First-principles data

CaMgSn [F-43m]; DFT-HSE06; computed E_g 0.97 eV
PdBe2Se3 [#131], start: r²SCAN; GW (G₀W₀@r²SCAN); computed E_g 2.09 eV
SnHgTl2Te4 [#121]; QSGW; computed E_g 0.77 eV
NaZn2HP2O8 [#2]; DFT-HSE06; computed E_g 6.11 eV
CaHfAs2 [R-3m]; DFT-HSE06; computed E_g 0.00 eV
GaGe2Si4As [R3m]; DFT-HSE06; computed E_g 1.15 eV
SnC2 [#205]; DFT-PBEsol; computed E_g 0.00 eV
(C2H6)(CH4)(HCl)2(PBrF2) [P1]; r²SCAN+rVV10; computed E_g 5.22 eV
NaAsSeS [#9]; DFT-HSE06; computed E_g 1.56 eV
Mg2CdO3 [P-3m1]; DFT-HSE06; computed E_g 3.66 eV
Hf4Rb4Ge3O16 [#32]; r²SCANh; computed E_g 4.91 eV
TiSnS4 [P2/m]; rev-vdW-DF2; computed E_g 0.00 eV
RbAu [Fm-3m]; DD-r²SCANH with spin-orbit coupling; computed E_g 3.48 eV
Hg2AgPO4 [#55]; DFT-HSE06; computed E_g 2.35 eV
K3Mn2O8 [R3m]; DFT-HSE06; computed E_g 0.94 eV
In(TeO3)F [Pnma]; DD-r²SCANH with spin-orbit coupling; computed E_g 5.77 eV
Nb5P3 [#140]; DFT-PBEsol; computed E_g 0.00 eV
Bi2DyCsSe5 [#62]; DFT-HSE06 (remark: 4f levels left out); computed E_g 1.91 eV
Au3Sc3Sb4 [#220]; DFT-HSE06; computed E_g 0.82 eV
Fe4TiZr [#216]; DFT-r2SCAN; computed E_g 0.00 eV
ScSbO3 [#148]; DFT-HSE06; computed E_g 4.38 eV
RhZrAs [#216]; TASK; computed E_g 1.63 eV
Mn6Ag2TlCsTe8 [#26]; DFT-HSE06; computed E_g 1.97 eV
Rh6Ta7B8 [#175]; DFT-r2SCAN; computed E_g 0.00 eV
ZrBiYO5 [#160]; r²SCAN+rVV10; computed E_g 3.47 eV
NiCa2LiN2 [#47]; DFT-r2SCAN; computed E_g 0.00 eV
Zn2Cu3Ni [#47]; DFT-r2SCAN; computed E_g 0.00 eV
AlCl3 [#167]; DFT-HSE06; computed E_g 4.71 eV
LaHS [#187]; DFT-HSE06; computed E_g 2.86 eV
Ga4HgAs4Te [#1]; DFT-HSE06; computed E_g 0.88 eV
CaScTaNbO3N3 [R3]; DFT-HSE06; computed E_g 3.22 eV
PbSb2O6-type CaSb2O6 [P-31m]; DFT-HSE06; computed E_g 4.78 eV [observed: band gap = 5.0 eV (powder, optical)]